Computed values

With LDA, we obtain for a neutral vacancy on the phosphorus sublattice in Ga3PSb2 (No. 156) (24-atom host supercell) a density of states N(E) averaged over approximately EF ± 0.4 eV of 0.269 states/eV per atom.
Calculations on a (110) slab of B2 CoSi (9.7 Å thin film) with PBEsol yield a nearest-neighbor distance averaged over all atoms of 2.332 Å, a separation of the film's two opposite outermost atomic planes of 8.004 Å and a shortest interatomic contact of 2.274 Å.
Calculations on ThOs2B2 (No. 70) with r2SCAN+D3(BJ)-ATM yield a density of states N(E) averaged over approximately EF ± 0.4 eV of 0.307 states/eV per atom.
Calculations on aluminum substituting for zinc in ScZnInO4 (No. 160) (sublattice concentration 1/4) with r2SCAN (remark: doubtful) yield a ΔE_sub of -2.51 eV.
With r2SCAN, we obtain for nitrogen substituting for carbon (site 6 of 6) in TiSiC2 (No. 156) (sublattice concentration 1/24) (remark: doubtful) a total spin moment per cell of 0.252 Bohr magnetons and a maximum site-projected spin moment of 0.028 Bohr magnetons.
With PET-OMat-S (machine-learned potential), we obtain for Zr4NiPd3Sn4 (P-43m) a formation energy per atom of -0.76 eV per atom.
With PBE, we obtain for the (001) surface of Co2GaAs (P21) (9.4 Å film) an E_vac − EF of 4.49 eV.
Calculations on Fe2CoPt (Immm) with r2SCAN yield a net spin moment of 2.08 μB/atom.
With PBE+D3, we obtain for MgSnZn2O4 (No. 1) a volume per atom of 13.6 Å³/atom.
With RPBE, we obtain for VMnAlC (No. 187) a density of states N(E) averaged over approximately EF ± 0.4 eV of 0.722 states/eV per atom, a degree of spin polarisation around EF of 4.47 % and a maximum site-projected spin moment of 1.337 Bohr magnetons.
Calculations on TaMnFe4 (P63mc) with r2SCAN yield a density of states N(E) averaged over approximately EF ± 0.4 eV of 0.463 states/eV per atom, a degree of spin polarisation around EF of -0.26 % and a maximum site-projected spin moment of 3.572 Bohr magnetons.
Calculations on SnSi5N8 (Pm) with PET-OMat-S (machine-learned potential) yield a B0 of 176 GPa.
With PBEsol, we obtain for silicon substituting for bismuth in CuBi (No. 194) (sublattice concentration 1/16) (remark: doubtful: the average over energy may be far from the value at the Fermi level itself, and can even change the other way) a density of states N(E) averaged over approximately EF ± 0.4 eV of 0.397 states/eV per atom.
With r2SCAN, we obtain for a (11-20) slab of rhombohedral CsGeCl3 (No. 160) (7.7 Å thin film) a calculated bandgap energy of 3.60 eV.
Calculations on an atomically thin sheet of InGaSeTe (No. 160) (3-layer) with HSE06@PBE yield a calculated bandgap energy of 1.20 eV.
With LDA, we obtain for Cs2NaGaCl6 (R-3m) a calculated bandgap energy of 3.06 eV.
Calculations on a (11-20) slab of hexagonal CdTe (11.7 Å thin film) with r2SCAN yield an electron affinity (EA) of 3.70 eV. Experimentally, CdTe (F-43m) has an electron affinity of 4.4 eV (approximate value).
With PW91, we obtain for WMo3Te8 (No. 25) (remark: doubtful: it includes the strain energy of another functional's geometry) a formation energy per atom of -0.23 eV per atom.
With LDA, we obtain for LaYCu2Sb4 (No. 99) a density of states N(E) averaged over approximately EF ± 0.4 eV of 0.277 states/eV per atom.
With PBEsol, we obtain for the (110) surface of Fe2PtNi (Pmmm) (6.4 Å film) a nearest-neighbor distance averaged over all atoms of 2.480 Å, a separation of the film's two opposite outermost atomic planes of 4.287 Å and a shortest interatomic contact of 2.439 Å.
With PBE, we obtain for a (11-20) slab of GaAlN2 (No. 156) (9.5 Å thin film) an electron affinity (EA) of 3.58 eV.
Calculations on Ti5Pd3Si8 (No. 6) with r2SCAN yield a calculated bandgap energy of 0.00 eV.
Calculations on a (0001) slab of trigonal Te (6.0 Å thin film) with PBE yield a calculated bandgap energy of 0.41 eV. Experiment gives bulk Te (P3221) a band gap of 0.33 eV.
Calculations on CoCuSi2 (No. 31) with SevenNet-0 (machine-learned potential) (remark: doubtful: it relaxed to a cell whose proportions differ from the given one's by over 8%) yield an isotropic shear modulus μ (Hill approximation) of 42.15 GPa and a VRH Young's modulus of 115.1 GPa.
With PBE, we obtain for a (001) slab of InScAl2O6 (No. 14) (10.3 Å thin film) an ionisation energy of 6.91 eV.
With PBE, we obtain for the (100) surface of LiFeAs (P4/nmm) (5.7 Å film) a net spin moment of 0.59 μB/atom.
Calculations on Bi2Se (P-3m1) with r2SCAN (remark: doubtful) yield a density of states N(E) averaged over approximately EF ± 0.4 eV of 0.540 states/eV per atom.
With MACE-MPA-0 (machine-learned potential), we obtain for a (001) slab of Pd2GeSi (No. 11) (12.6 Å thin film) a surface energy γ of 1.05 J m⁻².
With PBEsol, we obtain for a neutral vacancy on the nitrogen sublattice (site 2 of 2) in β-Si3N4 (No. 176) (28-atom host supercell) (remark: doubtful) a total spin moment per cell of 0.310 Bohr magnetons and a maximum site-projected spin moment of 0.043 Bohr magnetons.
Calculations on a sheet of Ge4H (with Cl for the outermost H) with PBEsol yield an ionisation energy of 5.82 eV.
With LDA, we obtain for an atomically thin sheet of 1T-HfSe2 (No. 164) (2-layer) an electron affinity (EA) of 5.33 eV.
With PBEsol, we obtain for tantalum substituting for hafnium in D023 HfAl3 (No. 139) (with 25% tantalum) a cell length a of 3.948 Å, a cell length c of 16.97 Å, a mean dopant-site bond length (CN = 12) of 2.849 Å and a per-atom volume change ΔV/V0 of -1.880 %.